Formula & Symmetry & System & expt. & Method & Remark & Result \\
\hline
SrBe$_{3}$O$_{4}$ & P$\bar{6}$2c, No. 190 & neutral vacant O site (5-fold site), vs. pure elements, 48 atoms/cell & - & DFT-LDA & doubtful: it includes the strain energy of another functional's geometry & defect formation energy 7.50 eV \\
ilmenite-type LiNbO$_{3}$ & - & - & a = 5.212, c = 14.356 Å (powder, Powder X-ray Rietveld refinement); LiNbO3 (R3c): density = 4700 kg/m³ (single crystal, trigonal 3m) & DFT (PBE) & - & ρ$_{calc}$ 4.291 g/cm³; mean distance to the closest neighbouring atom 1.947 Å; lattice parameter along the a axis 5.242 Å; length of lattice vector c 14.43 Å; Li–neighbour distance averaged over the 6 closest atoms 2.223 Å \\
marcasite FeS$_{2}$ & Pnnm, No. 58 & - & - & DFT (PBE) & - & calculated widest band gap in the vicinity of the Fermi level 0.873 eV; calculated highest occupied to lowest unoccupied eigenvalue gap 0.873 eV \\
ordered Sn$_{0.75}$Si$_{0.25}$ & P$\bar{4}$m2, No. 115 & - & - & MS2 & doubtful: it includes the strain energy of another functional's geometry & mixing energy relative to Si and Sn in the Fd$\bar{3}$m structure 133.6 meV/atom \\